First-principles data

| compound | space group | case | theory | remark | result |
|---|---|---|---|---|---|
| Li₂LaGeN₃ | C2/m | - | HSE06 hybrid DFT | - | magnetic moment 0.0 μB/atom |
| Ca₆Dy₄As₆S₃ | C2/m | - | r2SCAN meta-GGA | - | average volume per atom 26 Å3/atom |
| Hf₂ZrPbB₅ | Cmmm | - | r2SCAN meta-GGA | - | E_form -0.9 eV/atom |
| (112̄1)-oriented ErNiAl surface | P6̄2m | without spin polarization | r2SCAN meta-GGA | - | specific surface energy 1.5 J m-2 |
| Na₂DyTcO₆ | P2₁/c | - | HSE06 hybrid DFT | 4f levels left out | calculated Eg 2.2 eV |
| Mn₃Al | Fm3̄m | - | r2SCAN meta-GGA | - | maximum atomic magnetic moment μ_max 3.74 Bohr magnetons; magnetic polarization J 0.74 T; magnitude of the spin polarization at the Fermi level 8 %; energy of the lowest non-ferromagnetic order relative to the ferromagnetic state -128 meV per magnetic atom |
| Ba₃UO₆ | R3̄ | - | r2SCAN+rVV10 | - | theoretical density 6.21 g cm⁻³; formation energy ΔEcp relative to the most competing phases 29 meV atom⁻¹; E_coh per atom 6.29 eV/atom |
| (110)-oriented chalcopyrite silver gallium selenide surface | I4̄2d | - | r2SCAN meta-GGA | - | specific surface energy 0.3 J m-2 |
| CaMg₂Mn₂(CN₂)₅ | P1̄ | - | r2SCAN+rVV10 | - | CB to CB+1 separation ΔE at the CBM k-point 0.12 eV; minimum energy spacing between the highest and second-highest valence bands near the band edge 0.04 eV; hole effective mass in the lightest direction 3.63 m_0; energy separation between the VBM and the opposite-spin valence band edge 0.00 eV; VB1–VB2 splitting at the VBM 0.26 eV |
| Ba₂Sb | I4/mmm | - | DFT (PBEsol) | - | magnetic moment 0.0 μB/atom |
| Li₄CoNi₂CuSn₄ | P2₁/m | - | r2SCAN meta-GGA | - | theoretical density 6.56 g cm⁻³; formation energy ΔEcp relative to the most competing phases 86 meV atom⁻¹; E_coh per atom 3.31 eV/atom; N(EF) 0.32 per eV per atom |
| Mo₂Pt | P2₁/m | without spin polarization | r2SCAN meta-GGA | - | average volume per atom 15 Å3/atom |
| ScTi₈N₁₁ | C2/m | He in an interstitial position (Heᵢ) | r2SCAN meta-GGA | - | E_bind (single He interstitial) -0.79 eV; effective volume of one added helium atom 4.0 Å³; change in total magnetic moment of the cell on adding one He atom 0.00 Bohr magnetons |
| In₂AlN₃ | Cc | - | r2SCAN+rVV10 | - | magnetic moment 0.0 μB/atom |
| Zr3Nb2Ga3B | P63/mcm | - | r2SCAN meta-GGA | - | average volume per atom 17 Å3/atom |
| KNaTiGeO5 | P1 | - | r2SCAN meta-GGA | - | E_form -2.3 eV/atom |
| potassium tetrasilicate | R3m | - | r2SCAN, with faces that a learned potential relaxed and DFT didn't | - | formation energy of a 5 nm nanoparticle from MLIP-relaxed slabs (no DFT relaxation) -2.740 eV/atom |
| La₅Cu₃GaSi₄BrF | R3̄m | - | r2SCAN+rVV10 | - | calculated Eg 0.0 eV |
| GaTi₃O₈ | P1̄ | - | r2SCAN+U | - | theoretical density 4.11 g cm⁻³; formation energy ΔEcp relative to the most competing phases 123 meV atom⁻¹ |
| Ti5Si4 | P41212 | (110) surface | r2SCAN meta-GGA | - | E_vac − EF 4.6 eV |
| (100)-oriented TaIr₇ surface | P4/mmm | - | r2SCAN meta-GGA | - | specific surface energy 3.3 J m-2 |
| gadolinium oxycarbonate | Pnma | - | an estimate of Ce³⁺'s light (PBEsol ΔSCF and a learned potential's force constants) | - | estimated Stokes shift of the Ce³⁺ emission 0.21 eV; estimated PL linewidth of each Ce(III) doublet component at T = 300 K 199 meV |
| ThRh₂As | P2₁/c | - | r2SCAN+rVV10 | - | incompressibility 107 GPa |
| CuAmO₂ | R3̄m | - | r2SCAN meta-GGA | - | E_form -2.2 eV/atom |
| (010)-oriented Ta₁₁Ru₆Hg₂ surface | Cmmm | - | r2SCAN meta-GGA | - | E_vac − EF 3.9 eV |
| Au₂GeP₃ | Pc | - | r2SCAN meta-GGA | - | E_form -0.1 eV/atom |
| Ba₂LaTaO₆ | P2₁/c | - | HSE06 hybrid DFT | - | calculated Eg (direct) 5.20 eV |
| ZnIn₂SnO₆ | R3 | - | r2SCAN meta-GGA | - | magnetic moment 0.0 μB/atom |
| Cu₇CoW₈O₃₂ | P1 | - | r2SCAN meta-GGA | - | theoretical density 7.79 g cm⁻³; formation energy ΔEcp relative to the most competing phases 13 meV atom⁻¹; E_coh per atom 5.70 eV/atom |
| Fe3Al2B2 | Cmmm | - | r2SCAN meta-GGA | the magnetic order is undecided | maximum atomic magnetic moment μ_max 1.78 Bohr magnetons; magnetic polarization J 0.00 T; magnitude of the spin polarization at the Fermi level 0.00 %; energy of the lowest non-ferromagnetic order relative to the ferromagnetic state -1 meV per magnetic atom |
| Ir₄Ge₅ | P4̄c2 | - | DFT (PBEsol) | - | theoretical density 12.99 g cm⁻³ |
| Li₂CuGaAl₂Ge₆N₁₂ | Pc | - | r2SCAN meta-GGA | - | theoretical density 5.11 g cm⁻³; formation energy ΔEcp relative to the most competing phases 21 meV atom⁻¹; E_coh per atom 4.65 eV/atom |